Calculated properties

Fe2AlSe2 in I4/mmm; revTPSS; cell volume per atom 17.2 Å³ per atom
YAu2InAl in P4/nmm; LAK (remark: doubtful); electronic density of states near the Fermi level (within about 0.2 eV) 0.385 states/eV per atom
MgZn2 in C2/c, +1.5% biaxial strain in the (001) plane; GGA-PBEsol; cell volume per atom 16.3 Å³ per atom [experimental value: unstrained MgZn2 (P63/mmc): volume = 16.23 Å³/atom (diffraction)]
half-Heusler YNiBi in F-43m, (001) plane strained biaxially by -1%; GGA-PBEsol; energy relative to the unstrained structure 3.027 meV per atom; mean in-plane stress (negative in compression) -2.182 GPa